Computed values

Task: estimate the DFT-HSE06 result for AlIn5P4Sb2 (#8).
Answer: calculated lowest direct bandgap 0.651 eV

Q: What does B3LYP give for quadruple perovskite Cs4CdBi2Cl12?
A: The calculated lowest direct bandgap is 4.275 eV.
In experiments on Cs4CdBi2Cl12 (R-3m), the optical gap is 3.33 eV (powder, diffuse reflectance).

Task: estimate the GW (G0W0 from HSE06) result for MgAl2GeO6 (P-3m1) (-2.4% biaxial strain in the (0001) plane).
Answer: calculated lowest direct bandgap 4.001 eV

Task: estimate the optPBE-vdW result for brookite TiO2 (#61) (+5.4% shear deformation between [001] and [100]).
Answer: calculated lowest direct bandgap 2.289 eV
In experiments on unstrained TiO2 (brookite, Pbca), the band gap is 3.2 eV (approximate).